Simulation summary

the titanium vanadium oxide Ti2V2O7 in #1 was studied in r²SCAN+U and HSE06 (remark: signs depend on the cell's orientation), where its piezoelectric stress coefficient (e21) equals -0.11 C/m², its piezoelectric stress coefficient (e22) equals -0.03 C/m², its piezoelectric stress coefficient (e23) equals -0.22 C/m², its piezoelectric stress coefficient (e24) equals -0.13 C/m², its piezoelectric stress coefficient (e25) equals 0.16 C/m² and its piezoelectric stress coefficient (e26) equals 0.17 C/m². the indium hafnium oxide In2HfO5 in #62 was studied in r²SCAN, where its vibrational free energy (50 K) equals 60 meV/atom, its vibrational free energy (100 K) equals 58 meV/atom, its vibrational free energy (200 K) equals 46 meV/atom, its vibrational free energy (298 K) equals 27 meV/atom, its vibrational free energy (600 K) equals -69 meV/atom and its vibrational free energy (1000 K) equals -253 meV/atom. omega-phase Ti was studied in r²SCAN, where its mean linear thermal expansion (100 K) equals 6.1 ppm/K, its mean linear thermal expansion (200 K) equals 9.2 ppm/K, its mean linear thermal expansion (300 K) equals 10.1 ppm/K, its mean linear thermal expansion (400 K) equals 10.4 ppm/K, its mean linear thermal expansion (500 K) equals 10.5 ppm/K and its mean linear thermal expansion (700 K) equals 10.6 ppm/K. Measurements on it find a linear thermal expansion coefficient of 8.36 10⁻⁶/K (polycrystal, 300 K, X-ray diffraction). Within r²SCAN, the calcium niobium oxide Ca2Nb2O7 in #4 (remark: signs depend on the cell's orientation) is found to have an electrons' part of the Pockels coefficient (r22) of 1.35 pm/V, an electrons' part of the Pockels coefficient (r32) of 0.19 pm/V, an electrons' part of the Pockels coefficient (r61) of 0.40 pm/V, an electrons' part of the Pockels coefficient (r12) of 0.38 pm/V, an electrons' part of the Pockels coefficient (r43) of 0.18 pm/V and an electrons' part of the Pockels coefficient (r41) of 0.00 pm/V. Within r²SCAN and r²SCAN+rVV10, GaPSe2S2 in #1 (remark: signs depend on the cell's orientation) is found to have a Pockels coefficient (r23) of -1.80 pm/V, a Pockels coefficient (r42) of -1.62 pm/V, a Pockels coefficient (r53) of -1.49 pm/V, a Pockels coefficient (r31) of -1.25 pm/V, a Pockels coefficient (r12) of 0.93 pm/V and a Pockels coefficient (r61) of 0.77 pm/V. Ba2Ge2Se5 in Pnma (at 300 K) was studied in r²SCAN+rVV10, where its lattice thermal conductivity equals 0.97 W/(m K), its isotopically pure lattice thermal conductivity equals 1.0 W/(m K), its lattice thermal conductivity in 100 nm grains equals 0.75 W/(m K), its lattice thermal diffusivity equals 0.72 mm²/s, its isochoric heat capacity equals 1.36 MJ/(m³ K) and its heat capacity weighted anharmonic linewidth percent of frequency equals 2.0. the magnesium hafnium tin oxide Mg2HfSnO6 in #146 was studied in r²SCAN, where its largest Pockels coefficient equals 3.14 pm/V, its largest n3r equals 22.4 pm/V and its largest n3r over the permittivity along the field equals 1.52 pm/V. LaBiS in P4/nmm was studied in PBEsol with spin–orbit coupling, where its phonon energy below which half of the resistivity at 77 K lies equals 11 meV. Within r²SCAN with spin–orbit coupling, HgZnSeS in #160 (remark: The undoped crystal's own electrons and holes change the coefficient by 10 μV/K or more up to 10¹⁸ per cm³ at 600 K and up to 10¹⁹ at 900 K, and the second set's often at heavier doping and lower temperature too. Those values hang on the gap, and on giving electrons and holes the same relaxation time. r2SCAN usually makes a gap too narrow. HSE06 gives these bands a gap of 1.18 eV) is found to have a undoped Seebeck coefficient (a, 600 K) of -354 μV/K, a undoped Seebeck coefficient (a, 900 K) of -221 μV/K, a undoped Seebeck coefficient (c, 600 K) of -441 μV/K and a undoped Seebeck coefficient (c, 900 K) of -283 μV/K. tetragonal PbVO3 (calculated at 600 K) was studied in r²SCAN+U, where its lattice thermal conductivity within one 100 nm grain (a) equals 4.4 W/(m K), its lattice thermal conductivity within one 100 nm grain (b) equals 4.4 W/(m K) and its lattice thermal conductivity within one 100 nm grain (c) equals 2.3 W/(m K). Within r²SCAN, K3B6O10Cl in #160 is found to have a static dielectric constant of 5.5. the potassium lanthanum chloride K2LaCl5 in #62 was studied in r²SCAN+rVV10, where its highest phonon frequency equals 260 cm-1, its highest longitudinal phonon frequency at gamma equals 260 cm-1, its mean phonon frequency equals 136 cm-1, its Debye temperature of the mean phonon frequency equals 260 K, its widest phonon gap equals 0 cm-1 and its zero point energy equals 25.2 meV/atom. Within r²SCAN and r²SCAN+rVV10, the magnesium zinc telluride MgZnTe2 in #122 is found to have a static dielectric constant of 8.7. LaMg2ZnP3 in P63/mmc was studied in r²SCAN, where its rms displacement along one axis at 298 K (La) equals 0.080 Å, its rms displacement along one axis at 298 K (Mg) equals 0.097 Å, its rms displacement along one axis at 298 K (Zn) equals 0.123 Å and its rms displacement along one axis at 298 K (P) equals 0.087 Å. Electrons in C2H9NO6P2 in P-1 was studied in HSE06 with spin–orbit coupling, where its highest power factor over relaxation time (300 K) equals 3.7 ×10¹⁰ W/(m K² s), its highest power factor over relaxation time (600 K) equals 9.5 ×10¹⁰ W/(m K² s) and its highest power factor over relaxation time (900 K) equals 15 ×10¹⁰ W/(m K² s). Within HSE06, the O 1s XPS peak of calcium tantalum oxide CaTa4O11 in #182 is found to have a binding energy from the valence band top of 526.48 eV.